| Crystal | Space group | System | Method | Remark | Result | observed |
|---|---|---|---|---|---|---|
| HfCl4 | P2/c | - | HSE06@PBE | - | calculated band gap Eg 5.45 eV | - |
| GeSi2O6 | C222, orthorhombic | +2% uniaxial strain along [001] | DFT (PBE) | - | strain-induced change in total energy 1.426 meV atom⁻¹; stress along the uniaxial loading direction (positive for tension) 1.583 GPa | - |
| Fe3Si | Pm-3m | - | DFT (PBEsol) | - | average vF 2.349 10⁵ m/s; largest local magnetic moment (spin contribution) 2.091 Bohr magnetons; directionally averaged bare plasma frequency 3.699 eV; orientation-averaged ρλ product 10.21 10⁻¹⁶ Ω m² | Fe3Si (DO3 ordered, Fm-3m): ordered moment = 1.35 μB (for Fe, polarized neutron diffraction) |
| Mo3Si | Pm-3n, cubic | on the lattice of Cr3Si | TPSS | doubtful | density of states N(E) averaged over approximately EF ± 0.2 eV 0.399 states/eV per atom | - |